Simulation summary

We ran TPSS on hexagonal ZrO (space group P-62m) (at 15 GPa) and found that its density of states N(E) averaged over approximately E_F ± 0.2 eV is 0.032 states/eV per atom.
We ran PBEsol on monoclinic CdClSbSe2 (space group C2/m) (lattice fixed to that of CdSbS2Cl) and found that its G_Hill is 21.48 GPa, its Young's modulus (Voigt–Reuss–Hill average) is 57.82 GPa, its Poisson's ratio ν_H in the Hill approximation is 0.346, its longitudinal wave velocity of the polycrystalline aggregate is 3.844 km s⁻¹ and its transverse wave speed c_T in a polycrystalline solid is 1.867 km s⁻¹.
When tetragonal GdGe2MnRu (space group I-4m2) (+1% (001) biaxial strain) is calculated with PBEsol, the density of states N(E) averaged over approximately E_F ± 0.2 eV is 0.363 states/eV per atom, the spin polarization ratio near the Fermi energy is -30.78 %, the highest spin moment of any atom is 6.823 Bohr magnetons, the strain energy is 2.060 meV/atom and the mean in-plane normal stress in the tension-positive convention is 2.075 GPa.
We ran r²SCAN on monoclinic BrCsI (space group Cm) and found that its mean atomic volume is 52.9 A^3/atom.
We ran SG4 on YHfFe2CGe2 (space group Cm) (at 2.5 GPa) and found that its mean atomic volume is 14.3 A^3/atom.
We ran PET-OMAD-S (machine-learned potential) on BiTeS (space group C2/m) and found that its formation energy from the elements is -0.24 eV/atom.
We ran MS1 on cubic HfO6Pb2Zr (space group Fm-3m) (remark: doubtful) and found that its harmonic average of the effective mass of holes over crystal directions is 0.740 m_0.
When CuAl (space group Cmcm) is calculated with PBEsol, the density of states N(E) averaged over approximately E_F ± 0.2 eV is 0.261 states/eV per atom and the average electron speed at the Fermi level is 10.69 10⁵ m/s.
When monoclinic Br2Cs2F4Hf (space group C2/m) (+3% biaxial (001) strain at constant perpendicular cell length) is calculated with HSE06+BSE, the binding energy of the first direct exciton is 1.990 eV, the E_X (lowest bright state) is 4.538 eV and the real part of the complex refractive index at 589 nm with excitonic effects is 1.695.
When TiPdGe (space group P-6m2) is calculated with SevenNet-0 (machine-learned potential), the formation energy from the elements is -0.70 eV/atom.
When trigonal FeNiTe (space group P-3m1) is calculated with HSE06+D3(BJ) (remark: doubtful: it includes the strain energy of another functional's geometry), the formation energy from the elements is -0.25 eV/atom.
When trigonal C3Si2Ti (space group P3m1) is calculated with r²SCAN+rVV10, the formation energy from the elements is 0.39 eV/atom.
When CaCO3 (space group Pmmn) (on the lattice of SrCO3) is calculated with HSE06, the computed minimum direct band gap is 6.384 eV and the harmonic average of the effective mass of holes over crystal directions is 1.892 m_0.
We ran LDA on BaSrGa2 (space group P2/m) (P-1 order with 56% unlike pairs) (remark: doubtful: the cells may differ in a second way, such as a distortion that only some of them made, so their differences needn't come from the stated change) and found that its density of states N(E) averaged over approximately E_F ± 0.4 eV is 0.617 states/eV per atom.
When orthorhombic FeIrMg (space group Imma) (90° spin-spiral state) is calculated with LDA, the density of states N(E) averaged over approximately E_F ± 0.4 eV is 0.976 states/eV per atom, the highest spin moment of any atom is 1.775 Bohr magnetons and the energy relative to the FM-initialized state is 38.46 meV per Fe atom.
When LaCuO2 (space group P63/mmc) is calculated with DD-RSH-CAM, the computed minimum direct band gap is 4.805 eV and the median photon energy hν for optical transitions is 9.435 eV.
We ran r²SCAN on rhombohedral Na3Te4V (space group R3m) and found that its harmonic average of the effective mass of holes over crystal directions is 0.355 m_0, its G_Hill is 2.64 GPa, its Young's modulus (Voigt–Reuss–Hill average) is 7.57 GPa, its C11 is 23.06 GPa and its C12 is 16.27 GPa.
When rhombohedral CPb2Si (space group R3m) (under 1 GPa) is calculated with HSE06, the density of states N(E) averaged over approximately E_F ± 0.2 eV is 0.232 states/eV per atom.
We ran r²SCAN+D3(BJ) on C24H22N2O4 (space group P-1) (at 1.5 GPa) and found that its d_max from H to its first coordination shell is 1.093 angstrom.
We ran HSE06 on monoclinic Au6Sn5 (space group C2/c) (-0.75% (001) biaxial strain) and found that its mean atomic volume is 22.5 A^3/atom.
We ran rev-vdW-DF2 on rhombohedral CaTe (calcium monotelluride) (space group R-3m) and found that its volumetric mass density is 3.264 g cm⁻³, its mean nearest-neighbour (NN) spacing is 3.048 angstrom, its a-axis lattice constant is 5.213 angstrom, its lattice constant c is 21.75 angstrom and its avg. NN distance at the Ca site (4 neighbors) is 3.068 angstrom. When CaTe (B1, Fm-3m) is measured, the density is 4.33 g/cm³.
We ran PET-OMat-S (machine-learned potential) on tetragonal Al3GaLa2Ni4 (space group P-4m2) and found that its mean atomic volume is 17.7 A^3/atom.
When In3Ga2As5 (space group C2) (+1.2% biaxial strain in the (100) plane) is calculated with rev-vdW-DF2, the computed energy band gap is 0.00 eV.
When tetragonal CrNi6Sn (space group P4/mmm) (+1% uniaxial deformation along [001]) is calculated with PET-OMat-S (machine-learned potential), the strain energy is 0.541 meV/atom and the uniaxial stress σ (positive in tension) is 1.475 GPa.
When VMnIrAu (space group Pmmm) is calculated with optB88-vdW (remark: doubtful), the magnetic moment is 0.42 μ_B/atom.
When NiAs-type PtSn (space group P63/mmc) is calculated with PET-OMat-S (machine-learned potential), the formation energy from the elements is -0.58 eV/atom. As measured, it has a formation enthalpy of -117.2 kJ/mol, or -0.6071 eV/atom (298 K, direct calorimetry).
We ran r²SCAN on Mo8Co (space group I4/mmm) and found that its mean atomic volume is 15.2 A^3/atom.
We ran PBEsol on trigonal Co5NiPt4 (space group P3m1) and found that its computed energy band gap is 0.00 eV.
When Ca4Co3Ir3Pb2 (space group R-3m) is calculated with r²SCAN, the density of states N(E) averaged over approximately E_F ± 0.4 eV is 0.715 states/eV per atom, the spin polarization ratio near the Fermi energy is -22.79 % and the highest spin moment of any atom is 1.832 Bohr magnetons.
When MnFe3Pd3Ni (space group Pmm2) (at 4 GPa) is calculated with r²SCAN, the mean atomic volume is 13.1 A^3/atom.
When cubic CoCuRhW (space group F-43m) is calculated with PBEsol, the mean atomic volume is 12.8 A^3/atom.
We ran GW (G0W0@r²SCAN) on C5H5Br2N (space group Pca21) and found that its computed energy band gap is 5.17 eV.